DFT results

chalcopyrite MgSiAs2, -3% equibiaxial strain in (110) | DFT-PBEsol | mean atomic volume: 22.7 Å^3/atom
FeMn4 [I4/m], at a pressure of 12 GPa | MS-B86bl | net spin moment: 0.00 Bohr magnetons per atom
CuMoO4-III [P-1] | PET-OMat-S (machine-learned potential) (remark: not the ground state) | mean atomic volume: 11.8 Å^3/atom [lab value: volume = 11.13 Å³/atom (diffraction)]
VMnFeSn [F-43m] | PET-OMat-S (machine-learned potential) | formation energy: -0.04 eV/atom
InSiTe3 [P-31m] | DFT (LDA) (remark: doubtful: the gap is so narrow that the bands may be crossed or inverted) | theoretical band gap: 0.11 eV
CaAuRuSi2 [I-4m2] | hybrid DFT (HSE06) (remark: without LO-TO splitting) | highest optical phonon frequency at Γ: 453 cm⁻¹
BaCu2TiTe3Se [P1] | DFT-PBEsol | softest optical mode frequency at q = 0 (negative if unstable): 19.67 cm⁻¹
Rb4I3BrF4 [Amm2] | DFT-PBEsol | softest optical mode frequency at q = 0 (negative if unstable): 34.69 cm⁻¹ | ⟨ε∞⟩: 3.054 | n∞ (orientational average): 1.748
CuGaAl [F-43m] | DFT-PBEsol | bulk resistivity at room temperature: 4.7 uOhm cm
SnGe9 [R3m] | DFT-PBEsol | formation energy: 0.03 eV/atom
CdZnSi2P4 [I-4] | DFT (LDA) | electron effective mass m*: 0.45 mₑ
MnRh [Pm-3m] | HSEsol | net spin moment: 2.33 Bohr magnetons per atom
NiSi2 [Fm-3m], +2% uniaxial strain along [110] | hybrid DFT (HSE06) | D(E) averaged from about 0.2 eV below to about 0.2 eV above EF: 0.238 states/eV per atom | average Fermi velocity: 7.408 10⁵ m/s | strain energy: 1.011 meV/atom | uniaxial normal stress (compression negative): 1.688 GPa
ScAuAg [I4mm], uniaxial [110] strain of +2% | PET-MAD-S 1.6 (machine-learned potential) | softest optical mode frequency at q = 0 (negative if unstable): 96.08 cm⁻¹
PdPtGe [P4/nmm] | DFT (r2SCAN) | ρλ along the c-axis: 57.47 10⁻¹⁶ Ω m²
zincblende CoN, at a pressure of 6 GPa | PBEsol+DMFT | largest persistent d-electron local moment in the paramagnet: 0.259 μ_B | largest equal-time local magnetic moment of any d shell: 1.624 μ_B | quasiparticle mass renormalisation: 1.425